Calculated properties

Compound	Space group	System	Method	Remark	Result	experiment
Au-Ag-Sn compound Au3AgSn4	R3, #146	under biaxial strain of +1% in the (0001) plane	r²SCAN	-	near-Fermi-level density of states (DOS, window half-width ≈ 0.2 eV) 0.442 states/eV per atom	-
Ru-Cu-Zn compound RuCuZn4	P6/mmm, #191	-	SevenNet-0 (machine-learned potential)	-	E_f -0.09 eV atom⁻¹	-
indium yttrium scandium nitride (In4YSc3N8)	P3m1, #156	-	r²SCAN	-	electron effective mass 0.22 m_e	-
ordered Mg0.4Hg0.6Se0.2Te0.8	Imm2, #44	-	r²SCAN	-	electron effective mass 0.07 m_e	-
Au4PbSnP4	Amm2	-	PET-OMat-S (machine-learned potential)	-	E_f -0.16 eV atom⁻¹	-
ZrTiNb2N4	R3m	-1% biaxial strain in the (0001) plane	MS2	-	computed band gap Eg 0.00 eV	-
KEuHfNbO6	P42/mmc, #131	-	GGA-PBEsol	-	density ρ 7.009 g/cm^3; nearest-neighbor distance averaged over all atoms 2.164 angstrom; lattice parameter along the a axis 5.717 angstrom; lattice constant c 8.097 angstrom	-
barium lead manganese oxide (BaPbMn2O6)	P-6m2, #187	-	r²SCAN	-	magnetic moment per atom 0.60 μB per atom	-
CsBa2AsBr2	P-6m2, #187	under biaxial strain of +0.75% in the (0001) plane	GGA-PBE	without LO-TO splitting	highest optical phonon frequency at Γ 149 cm^-1	-
wurtzite BAs	P63mc	-	PBE+D3	-	computed band gap Eg 1.14 eV	BAs (zincblende, F-43m): band gap = 1.82 eV
scandium gallium oxide (ScGaO3)	C2/m, #12	-3% [100] uniaxial strain	GGA-PBEsol	-	d_max from O to its first coordination shell 2.058 angstrom; average transverse strain 0.860 %	-
ordered SnGe0.5Si1.5N4	Pm, #6	-	LDA	doubtful: it includes the strain energy of another functional's geometry	E_f -0.71 eV atom⁻¹	-
alpha-Ge3N4	-	under biaxial strain of +0.5% in the (0001) plane	LDA	-	εzz (z normal to the (0001) plane) -0.321 %	-
ordered Hf0.5Zr0.5O2	Pc, #7	under biaxial strain of -2.4% in the (001) plane	vdW-DF	-	elastic strain energy 17.27 meV atom⁻¹; average in-plane normal stress (+ tensile, − compressive) -9.712 GPa	-
ordered Hf0.75Ti0.25O2	Pm-3m, #221	-	LDA	-	hole effective mass (harmonic mean over directions) 0.678 m_e	-
Co-Cu-Al compound CoCuAl	Imma, #74	-	GGA-PBEsol	-	lattice parameter along the a axis 4.593 angstrom; lattice parameter b 4.698 angstrom; lattice constant c 6.778 angstrom; density ρ 6.788 g/cm^3; nearest-neighbor distance averaged over all atoms 2.458 angstrom; distance from cobalt to the closest atom in its first coordination shell 2.349 angstrom	-
ordered Ga0.5AlIn0.5O3	Cm, #8	under biaxial strain of +2% in the (001) plane	GGA-PBE	-	elastic strain energy 5.170 meV atom⁻¹; average in-plane normal stress (+ tensile, − compressive) 4.260 GPa	-
lanthanum lutetium scandium oxide (La4LuSc3O12)	P-1, #2	-	r²SCAN	-	d_max from La to its first coordination shell 2.973 angstrom	-
In2AlAs3	Pm	-1.2% uniaxial strain along [100]	GGA-PBE	-	electron effective mass 0.03 m_e	-
gold sulfide (AuS)	Fm-3m, #225	-	SCAN	-	near-Fermi-level density of states (DOS, window half-width ≈ 0.2 eV) 0.429 states/eV per atom; average Fermi velocity 10.77 10⁵ m/s; E − EWZ -3.33 meV atom⁻¹	-
Hf2ZrO6	Immm	-	GGA-PBE	-	E_f -3.45 eV atom⁻¹	-
molybdenum sulfide (Mo2S3)	P21/m, #11	under biaxial strain of +2.4% in the (100) plane	GFN1-xTB (tight binding)	doubtful: it relaxed to a cell whose proportions differ from the given one's by over 8%	atomic volume 19.3 Å^3/atom	unstrained Mo2S3 (P21/m): volume = 16.48 Å³/atom (diffraction)
tin selenide (SnSe)	-	two-dimensional crystal	GGA-PBEsol	-	EA 3.49 eV	-
bismuth chromium iridium oxide (Bi2CrIrO6)	P4mm, #99	cell parameters taken from Bi2CrCoO6	GGA-PBEsol	-	nearest-neighbor distance averaged over all atoms 2.014 angstrom; avg. NN distance at the Ir site (6 neighbors) 1.965 angstrom	-
gold copper palladium antimonide (Au4Cu2Pd3Sb3)	P3m1, #156	-	LDA	doubtful: it includes the strain energy of another functional's geometry	E_f 0.16 eV atom⁻¹	-
ordered Ba0.5Sr0.5TiO3	Fm-3m, #225	+1.5% [111] uniaxial strain	GGA-PBEsol	-	elastic strain energy 2.444 meV atom⁻¹; tension-positive uniaxial stress 4.344 GPa	-
cubic perovskite KZnF3	-	-2.4% [001] uniaxial strain	GGA-PBE	-	static dielectric constant κ 10.6	unstrained KZnF3 (Pm-3m): static permittivity = 8.6 (single crystal, infrared reflectivity at room temperature)
hafnium nickel silicide (HfNiSi4)	R-3m, #166	-	GGA-PBEsol	-	atomic volume 15.2 Å^3/atom	-
pseudobrookite-type MgTi2O5	-	(100) plane strained biaxially by +2%, remaining dimensions unchanged	r²SCAN	-	nearest-neighbor distance averaged over all atoms 1.909 angstrom; distance from oxygen to the closest atom in its first coordination shell 1.824 angstrom; d_max from O to its first coordination shell 2.244 angstrom	-
LiHTa2O6	R3	at 1.5 GPa	MACE-MPA-0+D3(BJ) (machine-learned potential)	-	atomic volume 9.7 Å^3/atom	-
NaAgS	Pnma	-	SevenNet-0 (machine-learned potential)	-	atomic volume 23.8 Å^3/atom	-
Fe-Co-Pt compound Fe3Co2Pt	P-3m1, #164	-	r²SCAN	-	atomic volume 12.4 Å^3/atom	-